β-zinc pyrovanadate (C2/m)
functional: DFT-LDA
remark: doubtful: it relaxed to a cell whose proportions differ from the given one's by over 8%
calculated smallest direct gap: 2.031 eV

orthorhombic magnesium silicon nitride (Pna21)
functional: GGA-PBE
calculated smallest direct gap: 4.582 eV
measured: MgSiN2 (Pna21): smallest direct gap = 6.35 eV (film, optical transmittance)

Pb2LaNbO6 (Pmm2), -3% uniaxial strain along [001], other dimensions held
functional: PBE0@PBE
calculated smallest direct gap: 3.820 eV

BaPbO3 (Imma), started as Imma
functional: PBEsol0
calculated smallest direct gap: 1.289 eV

HfZnO3 (R32), +0.75% uniaxial deformation along [0001]
functional: PBE+U
calculated smallest direct gap: 3.926 eV

strontium hydride fluoride (SrHF) (F-43m)
functional: HSE
calculated smallest direct gap: 6.043 eV

YTlS2 (P63/mmc)
functional: GGA-PBEsol
calculated smallest direct gap: 2.394 eV

ordered Cd0.25Zn0.75O (Amm2), lattice fixed to that of MgZn3O4
functional: GGA-PBEsol
calculated smallest direct gap: 0.303 eV
measured: Cd0.25Zn0.75O (alloy, P63mc): band gap = 2.46 eV (film, near-band-edge luminescence)